Computed values

## B-Nb₂O₅ [#15], +0.8% uniaxial strain along [010]
DFT (r2SCAN) results
average volume per atom: 12 Å³ per atom
experimental value: unstrained Nb2O5 (C2/c): volume 11.91 Å³/atom (diffraction)

## β-quartz SiO₂, +0.75% uniaxial strain along [1-100]
DFT (PBEsol) results
average volume per atom: 14 Å³ per atom
experimental value: unstrained SiO2 (P6222): volume 13.23 Å³/atom (diffraction)

## NiCuAl₂ [#187]
DFT (PBE) results
remark: doubtful
average v_F: 5.682 10⁵ m/s

## ZrS2, sheet
MS2 results
IP: 6.8 eV

## Cu2CdSnO4 [P-3m1], +1.2% biaxial strain in the (0001) plane
DFT (PBEsol) results
unit-cell parameter a: 3.452 Å
c-axis length: 11.39 Å
D_calc: 5.967 g/cm3
mean distance to the closest neighbouring atom: 1.900 Å
shortest bond length from Cu to its first coordination sphere: 1.752 Å
largest Cu–ligand distance in the first coordination shell: 1.845 Å

## L10 NiFe [P4/mmm], started as P4/mmm
DFT-LDA results
ΔE_f: 0.0 eV/atom

## Ni₆GeSi [#123], -3% biaxial strain in the (001) plane, other dimensions held
DFT (PBE) results
mean distance to the closest neighbouring atom: 2.429 Å
shortest bond length from Ni to its first coordination sphere: 2.429 Å
largest Ni–ligand distance in the first coordination shell: 2.499 Å

## AlN, 2D sheet
HSE06@PBE results
E_vac − E_CBM: 2.1 eV